First-principles data

At the MACE-MPA-0 (machine-learned potential) level, scotlandite (PbSO3) shows a volume per atom of 15.8 Å³ per atom. Measurements on PbSO3 (P21/m) find a volume of 14.77 Å³/atom (diffraction). According to r2SCAN, H_i^{0} in monoclinic NaOH (24-atom supercell, referenced to the pure elements) (remark: doubtful: it includes the strain energy of another functional's geometry) has an E_f of 2.28 eV. According to PBE, the (010) monoclinic As2Sb2S3Te3 surface in C2/m, monoclinic (4.0-Å-thick slab) has a surface energy of 0.05 J/m^2. According to PBE, the (001) monoclinic Al5Cd surface in P2/m, monoclinic (7.2-Å-thick slab) has an avg. NN distance r_NN of 2.889 Å, a distance between the top and bottom atomic planes of the slab of 4.987 Å and a shortest interatomic distance d_min of 2.887 Å. At the PW91 level, the (110) surface of NbRu2Al in P4/mmm (6.6 Å film) (remark: doubtful) shows a DOS near E_F (about ±0.2 eV) of 0.784 states/eV per atom. At the r²SCAN+D4 level, an ultrathin sheet of rhombohedral Hg2AsI in R3m, rhombohedral (3 layers thick) shows a cleaving energy of 0.27 J/m^2. According to r2SCAN, the (11-20) rhombohedral Cd5S3SeTe surface in R3m, rhombohedral (4.2-Å-thick slab) (remark: doubtful: it includes the strain energy of another functional's geometry) has a surface energy of 0.30 J/m^2. At the PBE level, Ge_Al in orthorhombic ordered Ga0.75Al0.25N in Pmc2_1, orthorhombic (1 out of 4) shows a unit cell dimension a of 3.210 Å, a b-axis lattice constant of 11.11 Å, a lattice parameter c of 5.241 Å, an average of the 4 shortest interatomic distances from the doping site of 1.936 Å and a ΔV_atom/V_atom of 1.847 %. According to LDA, trigonal Te in P3_121, trigonal (remark: doubtful: so small a gap may close between the k-points) has a calculated band-gap energy of 0.03 eV. Experimentally, it has a band gap of 0.34 eV (hexagonal). According to HSE06, Vac_Li^{0} in monoclinic CrLiO2 in C2/m, monoclinic (32-atom supercell) has a calculated max. energy gap near E_F of 3.887 eV and a calculated energy gap between occupied and unoccupied states of 0.000 eV. At the PBE level, Pb_Bi (site 1 of 3) in a sheet of Bi3SbTe6 (1 out of 6) shows a work function of 5.24 eV. At the PBE level, a (100) surface slab of MoTaGe2Si2 (roughly 8 angstroms thick, using the ordered phase's crystallographic axes, outermost germanium atoms replaced by palladium) shows a DOS near E_F (about ±0.2 eV) of 0.712 states/eV per atom.